trigonal Pb2BaTe3 in P-3m1, trigonal, (0001) in-plane biaxial strain of -1% / evGW0@PBEsol / theoretical smallest valence-to-conduction band gap at the same k-point: 1.791 eV / median optical transition energy: 3.374 eV
tetragonal ordered GaAs0.75Sb0.25 in P-4m2, tetragonal / r2SCAN / bulk modulus: 66 GPa
trigonal ordered Si0.5Ge0.125Sn0.375 in P3m1, trigonal, (0001) in-plane biaxial strain of +1.6% / r2SCAN / strain along the (0001) plane normal: -0.592 %
monoclinic Y2C3N6 in C2/m, monoclinic, (001) in-plane biaxial strain of -1.2% / r2SCAN / E_strained − E_unstrained: 2.386 meV atom⁻¹ / average in-plane normal stress (+ tensile, − compressive): -2.189 GPa
trigonal CuMg2 in P-3m1, trigonal / r2SCAN+D3(BJ) / theoretical energy band gap: 0.00 eV [experiment: CuMg2 (Fddd): band gap 0 eV (metallic, no gap)]
Sr4Zr4O11 in Amm2 / r2SCAN (remark: doubtful) / directionally averaged hole effective mass (harmonic mean): 0.972 m₀
rhombohedral Cd6MgS3Se4 in R3m, rhombohedral / PET-OMAD-S (machine-learned potential) (remark: without LO-TO splitting) / highest phonon wavenumber at q = 0 (without LO–TO splitting): 285 cm⁻¹
rhombohedral AuCo3Ca2 in R-3m, rhombohedral / PBEsol / mass density: 7.770 g cm⁻³ / mean nearest-neighbour (NN) spacing: 2.683 angstrom / unit-cell parameter a: 5.010 angstrom / cell length c: 13.39 angstrom / mean Au-site bond distance (CN = 12): 2.810 angstrom
ZrCo3Al2 in P4/mmm / r2SCAN (remark: without LO-TO splitting) / highest phonon wavenumber at q = 0 (without LO–TO splitting): 393 cm⁻¹
rhombohedral SnAl2BaO6 in R-3, rhombohedral / HSE06+BSE / refractive index n at 589 nm with electron-hole interaction: 1.856
orthorhombic ordered ZrS0.5Se1.5 in Pmm2, orthorhombic / rev-vdW-DF2 / DOS near EF (about ±0.4 eV): 0.423 states/eV per atom
rhombohedral ScCaS2 in R-3m, rhombohedral / HSE06 / DOS near EF (about ±0.2 eV): 0.337 states/eV per atom / average Fermi velocity: 6.295 10⁵ m/s / Voigt–Reuss–Hill shear modulus: 56.89 GPa / Young's modulus (Voigt–Reuss–Hill average): 138.7 GPa / elastic tensor component C11: 152.9 GPa / elastic tensor component C12: 39.54 GPa
trigonal Sn3Hf2S4Se6 in P3m1, trigonal, (0001) in-plane biaxial strain of -0.75% / LDA (remark: doubtful: the gap is so narrow that the bands may be inverted) / directionally averaged hole effective mass (harmonic mean): 0.258 m₀
tetragonal ordered Sr0.2Ca0.8Ag in P4/mmm, tetragonal, (001) in-plane biaxial strain of +0.5% / HSE06 / DOS near EF (about ±0.2 eV): 0.608 states/eV per atom
trigonal AlRe8Ti3 in P3m1, trigonal, (0001) in-plane biaxial strain of -1.5% / r2SCAN / E_strained − E_unstrained: 9.929 meV atom⁻¹ / average in-plane normal stress (+ tensile, − compressive): -6.660 GPa
Cs2PbClI3 in Immm / HSE06 / mass density: 4.173 g cm⁻³ / mean nearest-neighbour (NN) spacing: 3.290 angstrom / unit-cell parameter a: 5.698 angstrom / lattice constant b: 6.301 angstrom / cell length c: 19.71 angstrom / mean Pb-site bond distance (CN = 6): 3.077 angstrom
Ta2V2Si4As3P in I4mm / PET-OMat-S (machine-learned potential) / heat of formation: -0.47 eV/atom
NaSrPbNbO6 in F-43m / TASK / theoretical smallest valence-to-conduction band gap at the same k-point: 2.838 eV
36H-silicon carbide in P3m1, trigonal / DD-RSH-CAM / theoretical smallest valence-to-conduction band gap at the same k-point: 4.143 eV [experiment: SiC (cubic, F-43m): smallest direct gap 6.0 eV (300 K)]
LuScCu2O2Se2 in P4mm / HSE06 (remark: doubtful: it includes the strain energy of another functional's geometry) / heat of formation: -2.07 eV/atom
Cu7AgIn in Imm2 / PBEsol / DOS near EF (about ±0.2 eV): 0.303 states/eV per atom
cubic germanium(IV) sulfide in Fd-3m, cubic / MACE-MPA-0 (machine-learned potential) / volume per atom: 19.9 Å³ per atom [experiment: GeS2 (I-42d): volume 22.88 Å³/atom (diffraction)]
tetragonal Ni4PtWSi6 in P4mm, tetragonal / PBEsol / DOS near EF (about ±0.4 eV): 0.329 states/eV per atom
tetragonal ordered Hf0.5Zr0.5SnO4 in P422, tetragonal / PBEsol / volume per atom: 11.1 Å³ per atom
rhombohedral ordered Si3.5Ge0.5C3 in R3m, rhombohedral / r2SCAN+rVV10 / unit-cell parameter a: 3.053 angstrom / cell length c: 62.84 angstrom / mass density: 3.352 g cm⁻³ / mean nearest-neighbour (NN) spacing: 1.918 angstrom / shortest bond length from Ge to its first coordination sphere: 2.485 angstrom / first-shell Ge bond distance (max.): 2.485 angstrom
tetragonal GaNi5Se2 in I4/mmm, tetragonal, (001) in-plane biaxial strain of -1% / TASK / DOS near EF (about ±0.2 eV): 0.489 states/eV per atom
SrCu3O4 in Pm-3n, on the lattice of CaCu3O4 / PBEsol / reflectance at 589 nm: 21.13 % / optical constant n at 589 nm: 1.660 / extinction coefficient at 589 nm: 1.159 / optical constant n at 193 nm: 1.411 / extinction coefficient at 193 nm: 0.956
cubic Co4IrZr in F-43m, cubic, +1.5% strain along the [001] axis, no transverse cell relaxation / PBEsol+DMFT / theoretical energy band gap: 0.00 eV
Zr3NiO in Cmcm, -2% biaxial strain in the (001) plane / PBEsol+DMFT / long-time d-shell moment in the paramagnet (maximum over sites): 0.023 Bohr magnetons / maximum equal-time d-shell moment: 1.057 Bohr magnetons / quasiparticle mass enhancement: 1.053
trigonal Nb2TiS2Se4 in P3m1, trigonal / r2SCAN+D3(BJ) (remark: doubtful: two programs disagree under rev-vdW-DF2) / cell length c: 19.30 angstrom
AlSn2TaO6 in Fm-3m, on the lattice of ScSn2TaO6 / HSE06 / strong-absorption onset (α = 10 μm⁻¹): 3.442 eV / reflectance at 589 nm: 20.34 % / optical constant n at 589 nm: 2.643 / optical constant n at 193 nm: 1.891 / extinction coefficient at 193 nm: 2.522
tetragonal ordered Cd0.25Hg0.5Zn0.25Te in I-4, tetragonal, (001) in-plane biaxial strain of -1.6% / SevenNet-l3i5 (machine-learned potential) / E_strained − E_unstrained: 2.002 meV atom⁻¹ / average in-plane normal stress (+ tensile, − compressive): -0.579 GPa